DFT results

* BaCaCo2O5 (P4/mmm): N12 magnetization M 0.28 μ_B/atom
* cesium iodide CsI2 (C2/m): mTASK theoretical bandgap energy 2.54 eV
* rubidium gold carbide RbAuC2 (P4/mmm): DFT-HSE06 theoretical bandgap energy 3.07 eV
* Al5P2Sb3 (R3m), (11-20) surface, 6.2 Å film: PET-OMat-S+D3(BJ) (machine-learned potential) E_surf 0.78 J/m²
* RuSi4P4 (P1): PBEsol+DMFT maximum long-time d-shell magnetic moment in the paramagnetic phase 0.027 μ_B, maximum short-time (τ = 0) d-shell moment 1.350 μ_B
* Pd13Si2 (P-1): r²SCAN+SOC D(E) averaged from about 0.4 eV below to about 0.4 eV above EF 0.766 states/eV per atom
* Co-Pd-Ni compound Co3PdNi6 (P21/m): DFT-PBEsol lattice parameter a 7.861 Å, b-axis lattice constant 3.498 Å, c-axis lattice parameter 7.903 Å
* magnesium zinc telluride Mg2Zn5Te7 (Imm2): optB86b-vdW theoretical widest band gap in the vicinity of the Fermi level 1.407 eV, theoretical energy separation between the highest filled and lowest empty states 1.407 eV
* hafnium titanium nitride Hf2TiN (Immm), (010) surface, d_slab = 8.1 Å: PET-MAD-S 1.6 (machine-learned potential) E_surf 2.08 J/m²
* In2Ga2S3Se, sheet: DFT (LDA) (remark: doubtful) ionization potential 6.40 eV
* zirconium ruthenium silicide ZrRu2Si2 (I4/mmm): DFT-PBEsol D(E) averaged from about 0.2 eV below to about 0.2 eV above EF 0.434 states/eV per atom, isotropic shear modulus μ (Hill approximation) 84.22 GPa, aggregate Young's modulus Y (VRH) 222.0 GPa, C11 306.4 GPa, C12 150.6 GPa, C13 150.6 GPa
* Sr-Ti-Sn compound SrTiSn3 (P63/mmc), (11-20) surface, d_slab = 6.9 Å: r²SCAN+SOC D(E) averaged from about 0.2 eV below to about 0.2 eV above EF 0.833 states/eV per atom
* Au-Cu-Zn compound AuCu2Zn (I4/mmm), (100) surface, d_slab = 5.6 Å: DFT-HSE06 workfunction 4.43 eV
* cadmium diarsenide (CdAs2) (I4122), Bi on the As site, 25% Bi doping: r²SCANh theoretical widest band gap in the vicinity of the Fermi level 0.719 eV, theoretical energy separation between the highest filled and lowest empty states 0.719 eV [observed: undoped CdAs2 (I4122): band gap 1.0 eV (approximate value, crystalline)]
* Ruddlesden-Popper barium orthostannate: SevenNet-l3i5 (machine-learned potential) cell volume per atom 17.1 Å³/atom [observed: volume 16.17 Å³/atom (diffraction)]
* Sr2LuBiO6 (P21/c), (010) surface, 11.9 Å film: HSE12s+SOC theoretical Eg^dir 2.700 eV
* SnGeSi10 (Pmm2), In on the Sn site, 1/4 substitution: DFT-HSE06 (remark: doubtful) M_tot per cell 0.000 μ_B, max. atomic spin moment ms 0.000 μ_B
* Ni8BC3 (P422): PET-OMat-S (machine-learned potential) cell volume per atom 8.7 Å³/atom
* β-bismuth tantalate, Mg on the Bi site (site 1 of 2), 1/4 substitution: DD-RSH-CAM (remark: doubtful: a hybrid seldom loses a moment, so this one has probably kept a false state from its start) theoretical widest band gap in the vicinity of the Fermi level 3.548 eV, theoretical energy separation between the highest filled and lowest empty states 0.000 eV, M_tot per cell 0.000 μ_B, max. atomic spin moment ms 0.000 μ_B [observed: undoped BiTaO4 (P-1): band gap 2.77 eV (powder, UV-visible diffuse reflectance)]
* NiWP2 (P63/mmc): DFT-HSE06 D(E) averaged from about 0.2 eV below to about 0.2 eV above EF 0.186 states/eV per atom
* Sn2TeSe6 (C2/m), sheet, 2-layer: HSE06+D3 average nearest-neighbour interatomic distance 2.708 Å, geometric thickness (center to center of the outermost atoms) 9.693 Å, avg. interlayer spacing 6.439 Å
* Si5CGe4 (I-4), neutral C vacancy, 40-atom cell, from the pure elements: optPBE-vdW (remark: doubtful: it includes the strain energy of another functional's geometry) formation energy 2.09 eV
* In4Ga2Te3Se3 (P3m1), neutral Se vacancy defect (site 1 of 3), calculated in a cell of 36 atoms: RS-DDH theoretical widest band gap in the vicinity of the Fermi level 0.623 eV, theoretical energy separation between the highest filled and lowest empty states 0.623 eV
* Cu-Zn-Sn compound Cu4Zn8Sn (C2/m), neutral Cu on the Zn site (10-fold site), vs. pure elements, 26 atoms/cell: r²SCAN+D3(BJ) formation energy -0.02 eV